| Compound | Space group | System | Method | Result | expt. |
|---|---|---|---|---|---|
| Ir₅Sc₂Ta₃ | No. 164 | - | r²SCAN | crystal density 14.86 g cm⁻³; energy above the lowest-energy combination of other phases 246 meV per atom; cohesive energy E_c 7.35 eV/atom; total density of states (TDOS) at E_F 0.92 per eV per atom | - |
| ClI₂Sb | No. 2 | light: 405, lifetime: 1, gap: HSE06, bands: semilocal | a photovoltaic cell's simulation (drift-diffusion, with HSE06's gap and AMSET on r²SCAN's bands) | PCE under a 405 nm laser 46.5 %; open-circuit voltage under 405 nm laser illumination 2.43 V; short-circuit responsivity under a 405 nm laser 263 mA/W; J–V curve fill factor at a laser wavelength of 405 nm 73 % | - |
| LiAg3Se2 | P-3m1 | - | r²SCAN+D4 | net spin moment 0.00 μB per atom | - |
| InO₅TiY | No. 36 | - | r²SCAN | E_form -2.99 eV/atom | - |
| Rb2NiSe3 | I4/mmm | - | r²SCAN | maximum local magnetic moment 0.90 μB; μ_0M 0.00 T; absolute value of the spin polarization at E_F 0.00 %; energy advantage of parallel spin alignment over the best alternative arrangement -5 meV per magnetic atom | - |
| CoF₇MnY | No. 9 | - | r²SCAN+U | calculated energy gap 3.84 eV | - |
| AlGe₄ | No. 166 | - | r²SCAN | cell volume per atom 22.4 Å³/atom | - |
| MnRh₂Sc₂Ti | No. 164 | - | r²SCAN | crystal density 6.71 g cm⁻³; energy above the lowest-energy combination of other phases 134 meV per atom; cohesive energy E_c 5.10 eV/atom; total density of states (TDOS) at E_F 0.80 per eV per atom | - |
| Be₂H₆Mg | No. 4 | - | r²SCANh | weight fraction released as H₂ in the first step 8.33 % | - |
| F₇LaZr | No. 12 | - | r²SCAN+rVV10 | E_form -4.12 eV/atom | - |
| distrontium germanide | No. 225 | - | the RPA on the bulk modulus (on r²SCAN's orbitals) | random phase approximation (RPA) bulk modulus B 31 GPa | - |
| BrSbSe₂Zn₄ | No. 121 | - | r²SCAN | G-modulus 21 GPa; Young modulus 54 GPa | - |
| AlNbTiV | No. 216 | - | r²SCAN | E_form -0.28 eV/atom | - |
| C₃MoN₃Ti₄V | No. 160 | - | r²SCAN | bulk modulus 304 GPa | - |
| ordered CoAs₀.₅P₀.₅ | No. 11 | (101) face | r²SCAN | surface energy γ 1.23 J m-2 | - |
| S₇W₃ | No. 185 | - | r²SCAN+rVV10 | E_form -0.69 eV/atom | - |
| Cu₃NiO₆ | No. 73 | - | r²SCAN+U | cell volume per atom 9.7 Å³/atom | - |
| Cs₁₂Pb₅S₄Sn₃Ti | No. 1 | - | HSE | calculated minimum direct band gap 1.29 eV | - |
| Ba₂CrO₆Ru | No. 186 | - | r²SCAN | crystal density 6.37 g cm⁻³; cohesive energy E_c 5.42 eV/atom | - |
| Ru₃Si₂V | No. 164 | (101̄2) face | r²SCAN | work function 4.70 eV | - |
| Mn3SiB | Pm-3m | - | r²SCAN | cell volume per atom 12.9 Å³/atom | - |
| CoGa₄Mn | No. 123 | - | r²SCAN | cell volume per atom 14.6 Å³/atom | - |
| Fe2Ni2PdAs4 | P21/m | - | r²SCAN+rVV10 | E_form -0.17 eV/atom | - |
| Fe₃Lu | No. 166 | (011̄2) face | r²SCAN | surface energy γ 1.88 J m-2 | - |
| CFe₂SnTh | No. 63 | - | r²SCAN | G-modulus 56 GPa; Young modulus 145 GPa | - |
| Al₂Te₅Ti | No. 2 | - | r²SCAN+rVV10 | crystal density 4.78 g cm⁻³; energy above the lowest-energy combination of other phases 16 meV per atom; cohesive energy E_c 3.74 eV/atom; total density of states (TDOS) at E_F 0.16 per eV per atom | - |
| As₂CaS₆Si | No. 2 | NSP calculation | r²SCAN | cell volume per atom 25.9 Å³/atom | - |
| Te₃ZnZr | No. 6 | - | r²SCAN+rVV10 | calculated energy gap 0.00 eV | - |
| ScAs3Se6 | Pmn21 | - | r²SCAN+rVV10 | calculated energy gap 0.99 eV | - |
| Bi2Se3 | Fd-3m | - | r²SCAN+rVV10 | cell volume per atom 37.1 Å³/atom | Bi2Se3 (R-3m): volume = 28.38 Å³/atom (diffraction) |
| Ge₂Mn | No. 140 | - | r²SCAN | G-modulus 67 GPa; Young modulus 160 GPa | - |
| AsCo₂Ge | No. 187 | - | r²SCAN | total density of states (TDOS) at E_F 0.559 per eV per atom | - |